With PBEsol, we obtain for GaAl3N4 in P-4m2 (+2% uniaxial strain along [001]) a second-order elastic constant C<sub>33</sub> of 293.8 GPa, a second-order elastic constant C<sub>44</sub> of 167.7 GPa, a total energy per atom referenced to zero strain of 2.312 meV atom⁻¹, a uniaxial stress (+ tensile, − compressive) of 3.625 GPa, an isotropic Poisson ratio (VRH) of 0.252 and a speed of sound (longitudinal, polycrystalline) of 9.317 km s⁻¹.
With PET-OMAD-S+D3(BJ) (machine-learned potential), we obtain for indium aluminum nitride (In<sub>2</sub>AlN<sub>3</sub>) in P-3m1 (sheared by +1.5% between the [0001] and [11-20] axes) a total energy per atom referenced to zero strain of 0.950 meV atom⁻¹ and a stress in shear of 1.853 GPa.
Experimentally, CaMg2Sb2 (Al2CaSi2 type, P-3m1) at ambient pressure has a density of 3.95 g/cm³ (direct density measurement). Experimentally, CaMg2Sb2 (P-3m1) at ambient pressure has a = 4.649, c = 7.561 Å (polycrystal, powder X-ray diffraction). With PBEsol, we obtain for calcium magnesium antimonide (CaMg<sub>2</sub>Sb<sub>2</sub>) in P-3m1 (external pressure of 2 GPa) an a-axis length of 4.584 Å, a lattice constant c of 7.330 Å, a ρ of 4.135 g/cc, a mean nearest-neighbour distance of 2.883 Å, a shortest Sb nearest-neighbour distance of 2.811 Å and a longest Sb bond length in the first coordination shell of 3.174 Å.
In experiments on MgO (Fm-3m) at ambient pressure, the bulk modulus is 167 GPa (300 K). Calculations on MgO (magnesium oxide) in Fm-3m (external pressure of 3 GPa) with PBE yield a B<sub>0</sub> of 165 GPa.
With SCAN, we obtain for MgSnO2 in P-4m2 (on the lattice of MgZnO2) a density of states within about 0.2 eV of the Fermi energy of 0.127 states/eV per atom.
With PET-OMAD-S (machine-learned potential), we obtain for ZrPdSi in F-43m a lattice thermal conductivity at room temperature, averaged over x, y and z of 26.96 W/(m K) and an isotopically pure lattice thermal conductivity κ<sub>pure</sub> at room temperature, averaged over x, y and z of 28.11 W/(m K).
Calculations on NiB in Cmcm (-1.2% biaxial strain in the (100) plane) with AM05 yield a density of states within about 0.2 eV of the Fermi energy of 0.281 states/eV per atom, an average electron speed at the Fermi level of 4.488 10⁵ m/s, a total energy per atom referenced to zero strain of 2.633 meV atom⁻¹ and a ⟨σ<sub>∥</sub>⟩ (tension positive) of -4.645 GPa.
Measurements on unstrained Rb2S (Fm-3m) find a volume of 37.31 Å³/atom (diffraction). Calculations on antifluorite rubidium sulfide (ε_[001] = +0.75%, uniaxial) with PW91 yield a V/N of 39.7 Å³ per atom.